[r²SCAN+U] Fe1 Li3 Mo1 O5 (space group P-1, No. 2) (remark: the magnetic order is undecided): largest atomic magnetic moment = 3.93 Bohr magnetons, magnetization = 0.00 T, magnetic energy difference ΔE = E_other − E_FM (lowest-energy other order) = -67 meV per magnetic atom
[PBE] tetragonal copper manganese arsenide: largest atomic magnetic moment = 3.27 Bohr magnetons, magnetization = 0.00 T, magnitude of the spin polarization at the Fermi level = 0.0 %, magnetic energy difference ΔE = E_other − E_FM (lowest-energy other order) = -179 meV per magnetic atom; vs experiment: MnCuAs (tetragonal Cu2Sb type, P4/nmm): ordered moment 3.6 μB (film, for Mn, 300 K, neutron diffraction)
[r²SCAN+rVV10] KMn2PSe (space group Cmcm): largest atomic magnetic moment = 3.84 Bohr magnetons, magnetization = 0.00 T, magnetic energy difference ΔE = E_other − E_FM (lowest-energy other order) = -534.5 meV per magnetic atom
[r2SCAN] H3 La1 Ni5 (space group P6mm, No. 183) (remark: the magnetic order is undecided): largest atomic magnetic moment = 0.24 Bohr magnetons, magnetization = 0.00 T, magnitude of the spin polarization at the Fermi level = 0.0 %, magnetic energy difference ΔE = E_other − E_FM (lowest-energy other order) = -1 meV per magnetic atom